First-principles data

As measured, BP (F-43m) has a smallest direct gap of 4.25 eV (film, photo- and electroreflectance). We ran HSE06+D3(BJ) on the wurtzite boron phosphide (10-10) surface in P63mc (5.5 Å thick film) and found that its calculated lowest direct bandgap is 2.538 eV.

Experiment gives Mg0.5Zn0.5O (alloy) a band gap of 4.5 eV (film). We ran DFT (PBE) on ordered Mg0.5Zn0.5O in Pmn21 (+0.8% (001) biaxial strain ({0001} of the parent hexagonal lattice)) and found that its calculated widest gap in the density of states around EF is 1.835 eV and its calculated HOMO-LUMO energy gap ΔEHL is 1.835 eV.

When W2S3Se in Pm is calculated with HSE06@PBE, the calculated lowest direct bandgap is 2.008 eV.

As measured, AlPO4 (phase not stated) has an optical gap of 8.1 eV. When aluminum phosphate in I-4 is calculated with HSE06@PBE, the calculated band gap is 7.56 eV.